DFT results

With SCAN, we obtain for neutral antisite platinum on the palladium sublattice (PtPd) in PtPdSe₂S₂ (#14) (24-atom cell, from the pure elements) (remark: doubtful: it includes the strain energy of another functional's geometry) a formation energy of -0.1 eV. With MACE-MPA-0 (machine-learned potential), we obtain for a neutral nitrogen-site vacancy (VN) (next to 3 Ti and 3 Zr) in ZrTi₂N₃ (#164) (24-atom cell, from the pure elements) a formation energy of 2.8 eV. With PBEsol, we obtain for a neutral titanium-site vacancy (VTi) in Ta₃TiC₄ (#123) (32-atom cell) a mean outward shift of the defect site's first shell of neighbours of 0.057 Å and a largest shift of a host atom of 0.074 Å. Calculations on RuIr (#187) with MACE-MPA-0 (machine-learned potential) yield a formation energy of 0.0 eV/atom. With rev-vdW-DF2, we obtain for a nanosheet of Cr₄SO₃Br₄ a largest spin moment on one atom of 2.924 μB. Calculations on a sheet of α-PbO (P4/nmm) (4 layers) with rev-vdW-DF2 yield an ionization potential of 4.4 eV. Calculations on a nanosheet of brucite MgH₂O₂ (#164) (2 layers) with PBE+D3 yield an electron affinity of 0.4 eV. With LDA, we obtain for the (001) facet of Ni₃In₂Bi₂ (#12) (15.4 Å film) a density of states within about 0.2 eV of the Fermi level of 0.593 states/eV per atom. Calculations on Sr₄AlIn₃Sn₄ (#156) with PET-MAD-S 1.6 (machine-learned potential) yield a transverse speed of sound in a polycrystal of 2.090 km/s and an elastic Debye temperature of 219.9 K. With PBEsol, we obtain for the (110) surface of tetragonal LaVO4 (I41/amd) (5.3 Å film) an ionization potential of 7.2 eV. Calculations on the (010) facet of Pt₃Se₄Te₂ (#12) (5.8 Å film) with r²SCAN+rVV10 yield a work function of 5.5 eV. With RPBE, we obtain for SrCaCu₃O₅ (#44) a formation energy of -1.5 eV/atom. Experiment gives KO3Br (R3m) a = 6.01, c = 8.162 Å (295 K, powder X-ray diffraction). With r2SCAN, we obtain for KO₃Br (#160) a lattice constant a of 5.956 Å. Calculations on a nanosheet of hexagonal MoTe₂ (1 layer) with LDA yield an electron effective mass of 0.57 m_e. With PBEsol, we obtain for Se substituting for Sb in LiCaSb (P4/nmm) (under +1% of biaxial strain in the (001) plane (on the ordered crystal's own axes), 1 in 8) a substitution energy of -0.4 eV. With PBE, we obtain for ordered In₀.₆Al₀.₄P (#160) an electron effective mass of 0.10 m_e. Calculations on CsRbLiInCl₆ (#160) with PBEsol+D3(BJ) (remark: doubtful: it includes the strain energy of another functional's geometry) yield a formation energy of -1.8 eV/atom. Calculations on the (010) facet of polar orthorhombic ZrO₂ (15.3 Å film) with r2SCAN yield an ionization potential of 7.3 eV. In experiments on CdTe (F-43m), the volume is 34.01 Å³/atom (diffraction). Calculations on zinc-blende CdTe (F-43m) with PBE+D3 yield a volume of 35 Å³/atom. With rev-vdW-DF2, we obtain for the (112̄0) facet of WC-type NbN (8.7 Å film) a density of states within about 0.2 eV of the Fermi level of 0.554 states/eV per atom. Calculations on a neutral calcium-site vacancy (VCa) in CdCaO₂ (#115) (32-atom cell) with LDA yield a net spin moment of the cell of 2 μB and a largest spin moment on one atom of 0.345 μB. When HfO2 (P21/c) is measured, the volume is 11.53 Å³/atom (diffraction). Calculations on ferroelectric orthorhombic HfO₂ with r²SCAN+D3(BJ)-ATM yield a volume of 11 Å³/atom. With PET-OMAD-S (machine-learned potential), we obtain for TiSnTe₄ (#74) a lowest optical phonon at the zone centre (negative if imaginary) of 14.87 cm⁻¹. With MS2, we obtain for the (100) facet of LaTe₂ (#28) (20.3 Å film) (remark: doubtful: it includes the strain energy of another functional's geometry) a surface energy of 0.7 J/m2. With PBE+D3(BJ), we obtain for silicon substituting for aluminum (SiAl) in Al₂Cu (#164) (1 in 18) (remark: doubtful: it includes the strain energy of another functional's geometry) a substitution energy of 0.3 eV. With PBE, we obtain for LiCa4GaAs4 (Cm) a lattice constant a of 16.03 Å, a lattice constant b of 4.237 Å and a lattice constant c of 7.226 Å. With RPBE, we obtain for phosphorus substituting for selenium (PSe) in GeSe₂ (#122) (1 in 16) (remark: doubtful: it includes the strain energy of another functional's geometry) a substitution energy of 1.5 eV. With optB86b-vdW, we obtain for LiIrGa₂ (#225) a density of states within about 0.2 eV of the Fermi level of 0.396 states/eV per atom and a mean Fermi velocity of 8.038 10⁵ m/s. Calculations on the (010) facet of TiIrSi₂ (#26) (9.3 Å film) with PBEsol yield a work function of 4.8 eV. Calculations on sulfur substituting for nitrogen (SN) (site 7 of 8) in ordered Ge₁.₅Si₁.₅N₄ (#6) (1 in 16) with r2SCAN yield a lattice constant a of 7.809 Å, a lattice constant b of 3.074 Å, a lattice constant c of 7.891 Å, a mean distance from the doped site to its 3 nearest neighbours of 2.218 Å and a change in volume per atom of 4.854 %. Calculations on the (010) facet of BaSrZn₂O₂S₂ (#38) (9.6 Å film) with r2SCAN yield a surface energy of 0.8 J/m2. With optB88-vdW, we obtain for a nanosheet of HfZrSe₂Te₂ (#6) (2 layers) a work function of 4.5 eV.